With DFT-r2SCAN, we obtain for Y3O (space group R-3c) a lattice parameter a of 6.199 angstrom, a c-axis lattice parameter of 16.84 angstrom, a density of 5.028 g/cm³ and a mean NN distance of 2.450 angstrom.
Calculations on PdCaPO6 (space group P312) (-1.2% (0001) biaxial strain) with DFT-r2SCAN yield a lattice parameter a of 4.819 angstrom, a c-axis lattice parameter of 5.041 angstrom, a density of 4.479 g/cm³, a mean NN distance of 1.796 angstrom, a shortest P–neighbor distance in the first coordination shell of 1.695 angstrom and a maximum distance from P to its first-shell neighbors of 1.695 angstrom.
Calculations on Ti6Ge2Si (space group P-62m) with DFT-r2SCAN yield a lattice parameter a of 6.885 angstrom, a c-axis lattice parameter of 3.518 angstrom, a density of 5.295 g/cm³ and a mean NN distance of 2.596 angstrom.
Calculations on HgSbAs (space group P3m1) with DFT-PBEsol yield a lattice parameter a of 3.970 angstrom, a c-axis lattice parameter of 5.483 angstrom, a density of 8.812 g/cm³ and a mean NN distance of 2.824 angstrom.
Calculations on Cd7ZnSeTe7 (space group R3m) (-1% biaxial strain in the (0001) plane) with DFT-r2SCAN yield a lattice parameter a of 4.513 angstrom, a c-axis lattice parameter of 90.27 angstrom, a density of 5.707 g/cm³, a mean NN distance of 2.758 angstrom, a shortest Zn–neighbor distance in the first coordination shell of 2.648 angstrom and a maximum distance from Zn to its first-shell neighbors of 2.721 angstrom.
Calculations on AlB4Sb3As2 (space group R3m) with DFT-PBEsol yield a lattice parameter a of 3.591 angstrom, a c-axis lattice parameter of 47.60 angstrom, a density of 5.486 g/cm³, a mean NN distance of 2.205 angstrom, a shortest As–neighbor distance in the first coordination shell of 2.061 angstrom and a maximum distance from As to its first-shell neighbors of 2.171 angstrom.
Calculations on Al8W (space group I4/mmm) (+1% (001) biaxial strain) with DFT-r2SCAN yield a lattice parameter a of 8.780 angstrom, a c-axis lattice parameter of 3.685 angstrom, a density of 4.673 g/cm³, a mean NN distance of 2.727 angstrom, a shortest W–neighbor distance in the first coordination shell of 2.721 angstrom and a maximum distance from W to its first-shell neighbors of 2.858 angstrom.
With HSE06+D3, we obtain for C14H14N4O6 (space group P-1) a lattice parameter a of 3.750 angstrom, a unit cell dimension b of 7.429 angstrom, a c-axis lattice parameter of 12.33 angstrom, a density of 1.631 g/cm³, a mean NN distance of 1.134 angstrom and a shortest O–neighbor distance in the first coordination shell of 1.240 angstrom. In experiments on C14H14N4O6 (P-1), a = 3.671, b = 7.603, c = 12.478 Å (single crystal, 100 K, single-crystal X-ray diffraction, on the paper's own axes).
With DFT-r2SCAN, we obtain for Nb5Mn4Ru (space group P4/mmm) a lattice parameter a of 3.071 angstrom, a c-axis lattice parameter of 15.40 angstrom, a density of 8.979 g/cm³, a mean NN distance of 2.644 angstrom, a shortest Mn–neighbor distance in the first coordination shell of 2.621 angstrom and a maximum distance from Mn to its first-shell neighbors of 2.669 angstrom.
With DFT-PBEsol, we obtain for Co6Ti4ScMg (space group I4/mmm) (at 15 GPa) a lattice parameter a of 4.057 angstrom, a c-axis lattice parameter of 17.62 angstrom, a density of 7.033 g/cm³, a mean NN distance of 2.452 angstrom, a shortest Co–neighbor distance in the first coordination shell of 2.397 angstrom and a maximum distance from Co to its first-shell neighbors of 2.869 angstrom.
With DFT-r2SCAN, we obtain for C15 NbCr2 (space group Fd-3m) a lattice parameter a of 6.897 angstrom, a density of 7.972 g/cm³, a mean NN distance of 2.579 angstrom, a shortest Cr–neighbor distance in the first coordination shell of 2.439 angstrom and a maximum distance from Cr to its first-shell neighbors of 2.439 angstrom. Experiment gives it a = 6.99 Å and a density of 7.7 g/cm³.
Calculations on BaSnCuSe3 (space group P21/m) (+2% biaxial strain in the (010) plane) with DFT-r2SCAN yield a lattice parameter a of 9.087 angstrom, a unit cell dimension b of 4.137 angstrom, a c-axis lattice parameter of 9.256 angstrom, a density of 5.520 g/cm³, a mean NN distance of 2.733 angstrom and a shortest Se–neighbor distance in the first coordination shell of 2.435 angstrom.